DFT results

formula	symmetry	case	functional	remark	result	measured
trigonal La$_{3}$In$_{2}$Ga	P$\bar{3}$m1, no. 164	-0.8% (11$\bar{2}$0) biaxial strain	r²SCAN+rVV10	-	density of states within about 0.2 eV of the Fermi energy 0.448 states/eV per atom; strain energy per atom 1.393 meV/atom; avg. in-plane stress (+ = tension) -0.953 GPa	-
monoclinic In$_{2}$Ga$_{2}$N$_{3}$As	Pm, no. 6	-	r²SCAN+D3(BJ)	-	formation enthalpy -0.05 eV/atom	-
orthorhombic LaZn$_{2}$	Imma, no. 74	+1.5% (010) biaxial strain	PBEsol	-	cell volume per atom 21.4 Å³/atom	unstrained LaZn2 (Imma): volume = 23.00 Å³/atom (diffraction)
La6Co2Mn	P-31m	-	SOGGA	-	formation enthalpy 0.15 eV/atom	-
trigonal Hg$_{2}$Cd$_{6}$S$_{7}$Se	P3m1, no. 156	-	WC	-	hole effective mass (harmonic mean over directions) 0.267 mₑ	-
CdHg2Te3	P-3m1	-	BLYP	-	cell volume per atom 30.4 Å³/atom	-
MgCdS2	Pmc21	-	PBEsol	-	Θ$_{D}$ (elastic) 258.8 K	-
monoclinic Ti$_{6}$C$_{3}$S$_{2}$	C2/m, no. 12	-	HSEsol	-	calculated bandgap 0.00 eV	-
tetragonal TaIrGe	P4/nmm, no. 129	-	PBEsol	-	cell volume per atom 18.7 Å³/atom	-
orthorhombic CuAlGaTe$_{4}$	P222, no. 16	-	HSE06	doubtful: it includes the strain energy of another functional's geometry	formation enthalpy -0.36 eV/atom	-
nine-layer rhombohedral BaRuO$_{3}$	-	+1.5% strain applied along the [1$\bar{1}$00] axis	r²SCAN	-	cell volume per atom 13.8 Å³/atom	unstrained BaRuO3 (R-3m): volume = 13.78 Å³/atom (diffraction)
rhombohedral IrNi$_{2}$AgO$_{6}$	R3, no. 146	-	r²SCAN	doubtful	magnetic moment 0.22 μ_B/atom	-